With GAM, we obtain for CsAsSTe (R3m) (remark: without LO-TO splitting) a maximum zone-center phonon frequency (no LO-TO splitting) of 206 1/cm.

Calculations on Ag1 Sc1 Se2 (R3m, rhombohedral) (uniaxial [0001] strain of +1.5%) with DFT-PBEsol (remark: doubtful) yield a total (electronic + ionic) dielectric constant of 19.9.

Calculations on Ca2 Se1 Te1 (P4/mmm, tetragonal) with DFT-PBEsol yield a computed energy gap of 1.50 eV.

With HLE17, we obtain for C2 Ge1 O4 (C2/c, monoclinic) (remark: doubtful) a harmonic average of the effective mass of holes over crystal directions of 2.315 mₑ.

With r2SCAN+D3(BJ)-ATM+SOC, we obtain for Cd3 Se2 Te3 Zn2 (Imm2, orthorhombic) a computed energy gap of 0.86 eV.

Experimentally, unstrained GaN (P63mc) has a highest zone-centre phonon of 692 cm⁻¹ (300 K, inelastic x-ray scattering). With DFT-PBEsol, we obtain for wurtzite gallium(III) nitride (P6_3mc, hexagonal) (+3% biaxial strain in (11-20), no Poisson relaxation) (remark: without LO-TO splitting) a maximum zone-center phonon frequency (no LO-TO splitting) of 621 1/cm.

Calculations on Li3VO4 (lithium orthovanadate) (C2/m, monoclinic) with WC yield a formation energy per atom of -2.37 eV per atom.

Calculations on MgSiP2O8 (C2/m) with PBEsol+D3(BJ) yield a computed minimum direct band gap of 5.173 eV.

Calculations on Ba2 Br5 (Ibam, orthorhombic) with DFT (r2SCAN) yield an average volume per atom of 33.2 A^3/atom.

In the lab, PbTiO3 (P4mm) shows a volume of 12.67 Å³/atom (158 K, diffraction). With SCAN+rVV10, we obtain for tetragonal perovskite PTO an average volume per atom of 12.6 A^3/atom.

Calculations on Cs1 H1 O1 (Cmc2_1, orthorhombic) ((001) in-plane biaxial strain of +1.5%) with DFT-PBEsol yield a total (electronic + ionic) dielectric constant of 13.3.

Calculations on Ca1 Se4 Sn3 (Pm-3m, cubic) with hybrid DFT (HSE06) (remark: doubtful: it includes the strain energy of another functional's geometry) yield a ΔE_mix vs. Fm-3m SnSe and Fm-3m CaSe of 54.38 meV atom⁻¹.

With DFT (r2SCAN), we obtain for Cr7 Ir1 (I4/mmm, tetragonal) (remark: doubtful) a magnetic moment of 0.38 μ_B/atom.

With PBEsol+D3(BJ), we obtain for As2 Ga2 In3 P3 (R3m, rhombohedral) (remark: doubtful: it includes the strain energy of another functional's geometry) a formation energy per atom of -0.17 eV per atom.

With hybrid DFT (HSE06), we obtain for Ca1 In1 Mg1 Sc1 (F-43m, cubic) a formation energy per atom of -0.28 eV per atom.

With r2SCAN+SOC, we obtain for Ca2 Cu1 Ga1 Rh1 (Imm2, orthorhombic) a formation energy per atom of -0.49 eV per atom.

Calculations on Hf1 O4 Sn1 (Cmmm, orthorhombic) ((100) in-plane biaxial strain of -1.5%) with hybrid DFT (HSE06) yield a computed energy gap of 4.28 eV.

With HSE12+SOC, we obtain for Al2 Br2 S1 Se1 (P-1, triclinic) (fixed Al2SeSCl2 cell) a computed minimum direct band gap of 4.508 eV.

With DFT (r2SCAN), we obtain for In2N (I41/amd) an average volume per atom of 17.7 A^3/atom.

With PBEsol+D3(BJ), we obtain for C2 Cl1 N1 O1 (P-1, triclinic) (at 6 GPa) an average volume per atom of 12.4 A^3/atom.

Calculations on RhPdZn2 (P4/mmm) with DFT (r2SCAN) (remark: doubtful) yield a Fermi-surface average of vF of 8.061 10⁵ m/s.

Calculations on Ca1 I4 Sr1 (P2/m, monoclinic) ((100) in-plane biaxial strain of +2%) with HSE06+D3 yield an average volume per atom of 45.7 A^3/atom.

Experiment gives Ag3AsO4 (P-43n) a volume of 14.31 Å³/atom (diffraction). With HISS, we obtain for Ag3AsO4 (P-43n) an average volume per atom of 14.6 A^3/atom.

Calculations on Zr3TiNb2N6 (C2/m) with r2SCAN-L yield an average volume per atom of 11.3 A^3/atom.

Calculations on In1 Lu3 Ru2 (P4/mmm, tetragonal) with PBEsol+DMFT yield a computed energy gap of 0.00 eV.

Calculations on C1 Ge1 Si5 Sn1 (Pmm2, orthorhombic) with WC (remark: doubtful: it includes the strain energy of another functional's geometry) yield a ΔE_mix vs. Pmm2 Sn2GeSi5 and Pmm2 C2GeSi5 of 136.1 meV atom⁻¹.

With HISS, we obtain for Al1 La2 Mg1 (P4/mmm, tetragonal) a computed energy gap of 0.00 eV.

With DFT-PBEsol, we obtain for Cs2K2GaI5 (C2) (remark: doubtful) an average electron effective mass of 0.67 mₑ.

With DFT (r2SCAN), we obtain for Cs2Ba2AsSb (P4mm) (at 2 GPa) a total (electronic + ionic) dielectric constant of 12.5.

Calculations on Cr1 Pd3 (Pm-3m, cubic) (fixed CrRh3 cell) with r2SCAN-L yield an average DOS within approximately ±0.2 eV of the Fermi level of 1.265 states/eV per atom, a Fermi-surface average of vF of 2.606 10⁵ m/s, a spin polarization near the Fermi level of 48.81 % and a largest local magnetic moment (spin contribution) of 2.947 μ_B.

Measurements on unstrained Au (Fm-3m) find a plasma energy of 9 eV (Drude, interband term separate), a plasma energy of 8.45 eV (Drude fit to optical data) and a plasma energy of 8.6 eV (Drude model). Calculations on fcc gold ((111) in-plane biaxial strain of -3%) with N12 yield an average DOS within approximately ±0.2 eV of the Fermi level of 0.273 states/eV per atom, a Fermi-surface average of vF of 13.90 10⁵ m/s, a polarization-averaged intraband plasma energy of 9.096 eV, a free-carrier plasma energy in the ab plane of 9.178 eV, a c-axis unscreened plasma energy of 8.928 eV and a bulk resistivity × MFP, directional mean of 8.365 10⁻¹⁶ Ω m².

Calculations on rock-salt SnTe (Fm-3m) (-1.5% uniaxial strain along [001]) with DFT-PBEsol yield a lowest optical phonon frequency at Γ (imaginary shown as negative) of 30.17 1/cm.